Mo-Cu compound Mo3Cu in #71; MACE-MPA-0 (machine-learned potential); volume per atom 14.9 Å³/atom
rubidium indium oxide (RbInO2) in #160; PET-OMAD-S+D3(BJ) (machine-learned potential); polycrystalline shear modulus in the Voigt-Reuss-Hill approximation 44.89 GPa; Hill-averaged Young's modulus 116.5 GPa; C11 182.3 GPa; C12 72.53 GPa; C13 40.55 GPa; C33 194.2 GPa
Ti2NbSn in Fm-3m; r2SCAN; ρ_calc 7.185 g/cm3; mean nearest-neighbour (NN) spacing 2.847 angstrom; cell parameter a 6.574 angstrom; mean distance between the tin site and the 8 closest atoms 2.847 angstrom
β-Be3N2, (0001)-plane biaxial strain: -1.2%; HSE06; theoretical smallest direct gap 6.214 eV; strain energy 3.842 meV atom⁻¹; direction-averaged in-plane stress σ_ip (positive for tension) -7.828 GPa; vs expt.: Be3N2 (Ia-3): band gap 3.8 eV (film, ellipsometry)
marcasite FeTe2; MS2; volume per atom 20.7 Å³/atom; vs expt.: volume 21.44 Å³/atom (diffraction)
magnesium silver indium silicide (MgAgInSi) in #8; PBEsol; ρ_calc 5.630 g/cm3; mean nearest-neighbour (NN) spacing 2.714 angstrom; cell parameter a 7.245 angstrom; unit cell dimension b 4.746 angstrom; length of lattice vector c 5.223 angstrom; β angle of the conventional unit cell 115.4 degrees
ordered In0.5Al0.5P0.5Sb0.5 in #25, same cell size and shape as InAlAsSb; PET-MAD-S 1.6 (machine-learned potential) (remark: without LO-TO splitting); highest-frequency Γ mode without LO–TO splitting 372 1/cm
Y-Ni-Hg-Sn compound YNiHgSn2 in #119; r2SCAN; density of states within about 0.2 eV of the Fermi energy 0.279 states/eV per atom